[rigid-ion Morse (force field)] orthorhombic Ba₂O₄Si, ε_biax = +0.75% in the (010) plane: V/N = 16.7 A^3/atom [measured: unstrained Ba2O4Si (Pnma): volume 15.84 Å³/atom (diffraction)]
[r2SCAN] TaMoCN (P3m1): cell length a = 2.925 Å, cell parameter along the c axis = 17.31 Å, ρ = 11.76 g/cm³, ⟨d_NN⟩ = 2.209 Å
[r2SCAN] HfIn₂MgO₆ (P-3m1, #164), uniaxial strain ∥ [11-20]: +0.75%: V/N = 12.7 A^3/atom
[PBEsol+D3] CdHgSTe (P3m1, #156), uniaxial strain ∥ [0001]: +0.5%: calculated VBM–CBM gap = 0.00 eV